{"formula": "NbWReS6", "case": "isolated sheet", "xc": "HSE06@PBE", "ionization energy [eV]": 5.96}
{"formula": "ScPb2TaO6", "sg": "Pmm2", "xc": "DFT (PBEsol)", "computed band gap [eV]": 2.45}
{"formula": "wurtzite GaAs", "case": "under +6.75% shear between [11-20] and [1-100]", "xc": "bond-order (force field)", "energy relative to the unstrained cell [meV/atom]": 13.21, "shear stress [GPa]": 2.749}
{"formula": "Bi2RuAlO6", "sg": "Fm-3m", "case": "under 8 GPa pressure", "xc": "DFT (PBEsol)", "lattice constant a [Å]": 7.598, "density [g/cm³]": 9.723, "mean distance to the nearest neighbour [Å]": 2.030, "shortest distance from O to its first shell of neighbours [Å]": 1.854, "longest distance from O to its first shell of neighbours [Å]": 1.945, "change in volume [%]": -3.568}
{"formula": "pyrite-type CdSe2", "sg": "Pa-3", "xc": "DFT (PBEsol)", "remark": "doubtful", "static dielectric constant": 19.3}
{"formula": "Ga5As3Sb2", "sg": "C2", "xc": "PET-OMAD-S+D3(BJ) (machine-learned potential)", "formation energy [eV per atom]": -0.18}
{"formula": "cubic ZnSe", "xc": "GW (G0W0@PBEsol)", "computed band gap [eV]": 2.06, "observed": "band gap 2.7 eV (bulk)"}
{"formula": "Si3Sn", "sg": "P-4m2", "case": "+0.8% biaxial strain in the (001) plane", "xc": "DFT (LDA)", "remark": "without LO-TO splitting", "highest zone-center phonon [cm⁻¹]": 452}
{"formula": "HgCd2S2Se", "sg": "P3m1", "xc": "DFT (PBE)", "formation energy [eV per atom]": -0.47}
{"formula": "MgCdGe2O6", "sg": "Pmn21", "xc": "PET-OMAD-S (machine-learned potential)", "volume [Å³ per atom]": 9.8}
{"formula": "Ge5SnSiC5", "sg": "Pm", "xc": "DFT (PBEsol)", "computed band gap [eV]": 0.00}
{"formula": "Ba2TiSnO6", "sg": "P4/mmm", "case": "under 8 GPa pressure", "xc": "DFT (PBEsol)", "remark": "doubtful", "hole mass (harmonic mean over directions) [m_e]": 1.062}
{"formula": "Nb2Se3Te", "case": "isolated sheet", "xc": "rSCAN", "remark": "doubtful: it includes the strain energy of another functional's geometry", "formation energy [eV per atom]": -0.86}
{"formula": "Li2MnV3O8", "sg": "R3m", "case": "at 2 GPa, started as R3m", "xc": "LAK", "computed band gap [eV]": 0.48}
{"formula": "HfZrO4", "sg": "Pmn21", "case": "under 20 GPa pressure", "xc": "DFT (PBE)", "electron effective mass [electron masses]": 0.69}
{"formula": "Hf2Nb2N3", "sg": "R3m", "xc": "PET-OMat-S (machine-learned potential)", "remark": "without LO-TO splitting", "highest zone-center phonon [cm⁻¹]": 567}
{"formula": "PbSrHf2O6", "sg": "Pmm2", "xc": "MACE-MPA-0 (machine-learned potential)", "volume [Å³ per atom]": 14.4}
{"formula": "Pb4Te3Se", "sg": "Pm-3m", "case": "-1% axial strain in the [110] direction", "xc": "PET-MAD-S 1.6 (machine-learned potential)", "energy relative to the unstrained cell [meV/atom]": 0.303, "uniaxial stress, positive in tension [GPa]": -0.309}
{"formula": "alpha-Cr", "xc": "DFT (r2SCAN)", "volume [Å³ per atom]": 11.3, "observed": "volume 11.99 Å³/atom (diffraction)"}
{"formula": "CrB-type SrSi", "case": "(100)-plane biaxial strain: -1.2%", "xc": "DFT (PBE)", "density of states within about 0.2 eV of the Fermi level [states/eV per atom]": 0.370, "energy relative to the unstrained cell [meV/atom]": 2.298, "mean in-plane stress, positive in tension [GPa]": -1.111}
{"formula": "Ga5AlN4P2", "sg": "P3m1", "case": "-4.5% (0001) biaxial strain, out-of-plane dimension fixed", "xc": "DFT (PBEsol)", "computed band gap [eV]": 0.00}
{"formula": "ZrNbF6", "sg": "I4/mmm", "xc": "MACE-MPA-0 (machine-learned potential)", "bulk modulus [GPa]": 77}
{"formula": "ZrGeO4", "sg": "Pmma", "xc": "DFT (PBEsol)", "volume [Å³ per atom]": 12.4, "observed": "ZrGeO4 (I41/a): volume 10.41 Å³/atom (diffraction)"}
{"formula": "Hf2TiVO8", "sg": "Cm", "xc": "DFT (r2SCAN)", "formation energy [eV per atom]": -3.40}